At the r²SCAN+rVV10 level, hexagonal close-packed Ru shows a longitudinal sound velocity of 7.13 km s⁻¹, a S-wave velocity VS of 4.14 km s⁻¹ and a Debye temperature of 576 K. In the lab, Ru (P63/mmc) shows a longitudinal speed of sound of 6530 m/s (hcp, 293 K), a transverse speed of sound of 3740 m/s (hcp) and a Debye temperature of 580 K (A3).
At the RPBE level, Mo3Sb7 (Im-3m) shows a longitudinal sound velocity of 4.55 km s⁻¹, a S-wave velocity VS of 2.50 km s⁻¹ and a Debye temperature of 291 K. When it is measured, the Debye temperature is 283 K (polycrystal, calorimetric, relaxation calorimetry).
At the BEEF-vdW level, Bi2Ca (Cmcm) shows a longitudinal sound velocity of 2.65 km s⁻¹, a S-wave velocity VS of 1.42 km s⁻¹ and a Debye temperature of 146 K. Experiment gives it a Debye temperature of 157 K (orthorhombic ZrSi2 type, single crystal, calorimetric, low-temperature specific heat in 500 Oe).
According to r2SCAN meta-GGA, CuAl2-type NiZr2 has a longitudinal sound velocity of 4.49 km s⁻¹, a S-wave velocity VS of 1.56 km s⁻¹ and a Debye temperature of 192 K. As measured, it has a longitudinal speed of sound of 4.3 km/s (tetragonal CuAl2-type, 300 K, ultrasonic sound velocity), a transverse speed of sound of 1.801 km/s (tetragonal CuAl2-type, 300 K, ultrasonic sound velocity) and a Debye temperature of 240 K (polycrystal, calorimetric, relaxation calorimetry).